ordered Ag2Al0.5Ga0.5 [Pmc2_1, orthorhombic] / HSE06 hybrid DFT / mean density of states in a window of roughly ±0.4 eV centred on E_F 0.236 states/eV per atom
Ga2PAs [Pmc21], Al substituting for Ga (site 4 of 4), 12.5% Al / evGW@r²SCAN / calculated widest band gap in the vicinity of the Fermi level 1.756 eV / calculated occupied-unoccupied gap 1.756 eV; vs expt.: undoped Ga2PAs (alloy, F-43m): band gap 2.0 eV (300 K)
Mo2NbTi [P4/mmm, tetragonal], Mo-site Pb, 1/16 substitution / DFT (PBEsol) / mean density of states in a window of roughly ±0.4 eV centred on E_F 1.030 states/eV per atom
Sn2Pd9V [P4/mmm, tetragonal], Sn-site In, 1/4 substitution / DFT (PBEsol) / mean density of states in a window of roughly ±0.4 eV centred on E_F 0.553 states/eV per atom / spin polarization near the Fermi level 30.84 % / largest local magnetic moment (spin contribution) 0.763 μ_B
Hf3Si [I4/mmm, tetragonal], (100)-oriented surface, 6.2 Å thin film / DFT (PBEsol) / vacuum work function 4.0 eV
Ag2SiS3 [Cmc21], Sn substituting for Si, 1 in 6 / SG4 / energy of substitution 1.0 eV
Ti2CoGe2 [P4/mbm, tetragonal], (100)-oriented surface, 6.1 Å thin film / DFT-LDA / mean density of states in a window of roughly ±0.2 eV centred on E_F 1.129 states/eV per atom
AlTlLi2Se4 [I-4, tetragonal], neutral Al monovacancy, supercell of 40 atoms / r²SCAN0 (remark: doubtful) / calculated widest band gap in the vicinity of the Fermi level 2.020 eV
SnGeSi2O8 [P-4, tetragonal], O-site N (next to 1 Si), 1/16 substitution / HSE06 hybrid DFT (remark: doubtful) / calculated widest band gap in the vicinity of the Fermi level 3.218 eV
SrGeN2 [P2_1/c, monoclinic] / PET-MAD-S 1.6 (machine-learned potential) / K_0 100 GPa
Al3InP2As2 [Amm2, orthorhombic], neutral As monovacancy (next to 2 Al and 2 In), relative to the pure elements, supercell of 32 atoms / DFT (PBEsol) / defect formation energy 2.5 eV
Hf2Zr2S5Se3 [Pm] / revTPSS / calculated widest band gap in the vicinity of the Fermi level 0.385 eV / calculated occupied-unoccupied gap 0.385 eV
LuLiRb2Cl6 [Fm-3m, cubic], neutral Cl monovacancy, supercell of 40 atoms / RS-DDH / calculated widest band gap in the vicinity of the Fermi level 4.806 eV / calculated occupied-unoccupied gap 2.713 eV / net spin magnetic moment per cell 1 μ_B / largest local magnetic moment (spin contribution) 0.109 μ_B
Nb4Mo2Si3Ge [Amm2] / DFT (PBEsol) / enthalpy of formation -0.6 eV atom⁻¹
MnYGe, slab model of the (001) surface, thickness: approx. 14 Å, indexing: ordered cell / DFT-LDA / mean density of states in a window of roughly ±0.2 eV centred on E_F 0.610 states/eV per atom / spin polarization near the Fermi level -47.02 % / largest local magnetic moment (spin contribution) 2.320 μ_B
Tl3Sr5 [Fmmm, orthorhombic], neutral H interstitial, supercell of 32 atoms / HSEsol / mean density of states in a window of roughly ±0.4 eV centred on E_F 0.832 states/eV per atom
Pd2La2Mg [P4/mbm, tetragonal], neutral O interstitial, supercell of 30 atoms / r²SCAN+D3(BJ)-ATM / mean density of states in a window of roughly ±0.4 eV centred on E_F 0.638 states/eV per atom
W2RuCuAl4 [Pmm2] / rev-vdW-DF2 / mean density of states in a window of roughly ±0.4 eV centred on E_F 0.526 states/eV per atom
CuZrSiP [P4/nmm, tetragonal], (100)-oriented surface, 7.1 Å thin film / r2SCAN meta-GGA / mean density of states in a window of roughly ±0.2 eV centred on E_F 0.422 states/eV per atom
Sr4SbBr5 [C2/m, monoclinic] / r²SCAN+rVV10 / calculated widest band gap in the vicinity of the Fermi level 1.829 eV / calculated occupied-unoccupied gap 1.829 eV
TaVB4 [P6/mmm], (11-20) surface, 7.6 Å film / r²SCAN+D3(BJ)-ATM+SOC / mean density of states in a window of roughly ±0.2 eV centred on E_F 0.281 states/eV per atom
Ag7Au2 [P-31m, trigonal] / r²SCAN+SOC / mean density of states in a window of roughly ±0.4 eV centred on E_F 0.245 states/eV per atom
ordered Ag2Se0.25Te0.75 [P1, triclinic], neutral Ag monovacancy (next to 3 Ag, 1 Se and 3 Te), relative to the pure elements, supercell of 24 atoms / PET-MAD-S 1.6 (machine-learned potential) / defect formation energy 0.2 eV
CoMo2Nb2Ti [I4/mmm, tetragonal] / SevenNet-0 (machine-learned potential) / cell volume per atom 16 Å³ per atom
BSe, B-site Ga in a sheet, 1/32 substitution / PBEsol+D3 / IP 5.6 eV
ordered Ni7Ga0.5Al0.5 [P4/mmm, tetragonal], neutral Ni monovacancy (site 4 of 5), relative to the pure elements, supercell of 32 atoms / PET-OMat-S (machine-learned potential) / defect formation energy 1.7 eV
MoTi2C2Si [P-6m2, hexagonal], C-site N (next to 3 Mo and 3 Ti), 1/16 substitution / DFT (PBEsol) / mean density of states in a window of roughly ±0.4 eV centred on E_F 0.431 states/eV per atom
Pd2Pt3 [I4/mmm, tetragonal], (110)-oriented surface, 7.8 Å thin film / r2SCAN meta-GGA / vacuum work function 5.4 eV
NbTaC [P3m1, trigonal], (11-20)-oriented surface, 7.8 Å thin film / HSE06 hybrid DFT (remark: doubtful: it includes the strain energy of another functional's geometry) / surface energy per unit area 3.6 J/m2
Ac2CsF7 [Cmmm, orthorhombic], (100)-oriented surface, 7.8 Å thin film / r2SCAN meta-GGA / electron affinity 1.4 eV
CuCo [P3m1, trigonal], Co-site Fe (site 4 of 4), x_Fe = 6.25% / r2SCAN meta-GGA / mean density of states in a window of roughly ±0.4 eV centred on E_F 0.551 states/eV per atom / spin polarization near the Fermi level -48.10 % / net spin magnetic moment per cell 28.68 μ_B / largest local magnetic moment (spin contribution) 2.818 μ_B
Pd2CuSn [P4/mmm], neutral Sn-on-Pd antisite, 32-atom cell / HSE06 hybrid DFT / mean density of states in a window of roughly ±0.4 eV centred on E_F 0.338 states/eV per atom